Simulation summary

formula  space group  system  functional  remark  result  experimental value
monoclinic HfSnSi2O8  C2, monoclinic  -  HSE06@PBE  -  theoretical smallest valence-to-conduction band gap at the same k-point 5.174 eV  -
InGaAs2  P3m1  -  LDA  -  formation energy per atom -0.23 eV per atom  -
trigonal ReMo2NbS8  P3m1, trigonal  -  LDA  -  theoretical energy band gap 0.00 eV  -
CrVO4-type PVO4  Cmcm, orthorhombic  magnetic ordering: ferromagnetic  PBEsol  -  volume per atom 10.6 Å³/atom  PVO4 (Cmcm): volume = 10.65 Å³/atom (diffraction)
tetragonal FePd3  I4/mmm, tetragonal  -  MACE-MPA-0 (machine-learned potential)  -  lowest q = 0 optical phonon frequency ν_opt (minus sign if imaginary) 130.3 cm⁻¹  -
ThO2  Fm-3m  +1% biaxial strain in the (001) plane  LDA  doubtful  electron band mass 1.50 m_0  -
TiVO4  Pnc2  -2% uniaxial strain along [001]  PBEsol  -  mean density of states in a window of roughly ±0.4 eV centred on EF 0.418 states/eV per atom; degree of spin polarisation around EF 91.49 %; max. atomic spin moment ms 0.936 Bohr magnetons; strain energy 3.082 meV/atom; uniaxial tensile stress (negative in compression) -4.832 GPa  -
ZrTiN2  R-3m  -  PBEsol  -  mean density of states in a window of roughly ±0.2 eV centred on EF 0.389 states/eV per atom; mean Fermi speed 6.808 10⁵ m/s  -
tetragonal SiGe  I-4m2, tetragonal  -  PBEsol  -  volume per atom 16.6 Å³/atom  -
hexagonal InNi2  P6_3/mmc, hexagonal  -  SevenNet-0 (machine-learned potential)  -  volume per atom 14.0 Å³/atom  volume = 13.56 Å³/atom (diffraction)
orthorhombic Ni3PtFe2Mn2  Amm2, orthorhombic  +1% [100] uniaxial strain  PBEsol  -  magnetization M 1.76 μB per atom  -
rutile manganous fluoride  P4_2/mnm, tetragonal  -  r2SCAN  -  max. atomic spin moment ms 4.250 Bohr magnetons  ordered moment = 4.98 μB (rutile, for Mn, extrapolated to 0 K)
rhombohedral CeB3C3  R3m, rhombohedral  biaxial ε∥ = +3%, (0001) plane  PBEsol  doubtful  mean density of states in a window of roughly ±0.2 eV centred on EF 0.591 states/eV per atom; degree of spin polarisation around EF 37.64 %  -
CsKMgSe2  P-4m2  -  GW (G0W0@PBE)  -  theoretical energy band gap 2.93 eV  -
PbGeC2  P-4m2  -2% uniaxial strain along [110]  PET-OMat-S (machine-learned potential)  without LO-TO splitting  highest-frequency Γ mode without LO–TO splitting 618 cm⁻¹  -
rhombohedral Pb3Si4C3Ge4  R3m, rhombohedral  -  r2SCAN+rVV10  -  mean density of states in a window of roughly ±0.4 eV centred on EF 0.257 states/eV per atom  -